Simulation summary

| Formula | Space group | Case | Theory | Remark | Result | measured |
|---|---|---|---|---|---|---|
| FeCr2S4 | C2/m | at 12 GPa | HSE | - | atomic volume 12.3 Å^3/atom | FeCr2S4 (Fd-3m) at ambient pressure: volume 17.85 Å³/atom (diffraction) |
| magnesium mercury zinc oxide (MgHgZn2O4) | P3m1 | - | r²SCAN | - | ρ 6.692 g/cm3; mean NN distance 1.990 Å; length of lattice vector a 3.290 Å; length of lattice vector c 11.11 Å; ⟨d⟩ from the O site to its 4 NNs 2.048 Å | - |
| Ta2CO | P3m1 | - | GGA-PBEsol | doubtful | phonon-induced electrical resistivity parallel to the basal plane at 300 K 69.52 μΩ cm; phonon-induced electrical resistivity in the c direction at 300 K 126.8 μΩ cm; electron-phonon coupling strength λ 0.317; mean free path of electrons at 300 K 7.074 nm | - |
| intermetallic W4Rh | R-3m | - | HSE | - | calculated band-gap energy 0.00 eV | - |
| AlB2N3 | P-4m2 | at 3 GPa | PET-OMat-S (machine-learned potential) | - | atomic volume 7.3 Å^3/atom | - |
| sodium indium niobium oxide (Na2InNbO4) | I-42m | - | r²SCAN | without LO-TO splitting | highest optical phonon frequency at Γ 802 cm-1 | - |
| LaTaO4 | P2/c | - | DD-RSH-CAM+SOC | - | calculated band-gap energy 6.85 eV | - |
| intermetallic Ca2RhPdGa | Imm2 | - | GGA-PBEsol | - | min. optical phonon freq. at Γ (imag. as negative) 106.2 cm-1 | - |
| lead zirconium titanium oxide (Pb3ZrTi2O9) | P4mm | - | r²SCAN+rVV10 | doubtful: it relaxed to a cell whose proportions differ from the given one's by over 8% | atomic volume 13.2 Å^3/atom | - |
| calcium magnesium selenide (Ca2MgSe3) | P-3m1 | - | r²SCAN | - | C13 33.91 GPa; C33 103.1 GPa; C44 39.80 GPa; Poisson's ratio from the Hill-averaged bulk and shear moduli 0.236; longitudinal sound speed in the polycrystalline material 5.174 km s⁻¹; transverse wave speed cT in a polycrystalline solid 3.040 km s⁻¹ | - |
| lanthanum vanadate (LaVO4) | I4_1/a | relaxed from C2/c | r²SCAN | - | transverse wave speed cT in a polycrystalline solid 3.035 km s⁻¹; Debye temperature ΘD from the average sound velocity 426.5 K | - |
| half-Heusler HfIrSb | - | - | r²SCAN-L | - | atomic volume 21.0 Å^3/atom | - |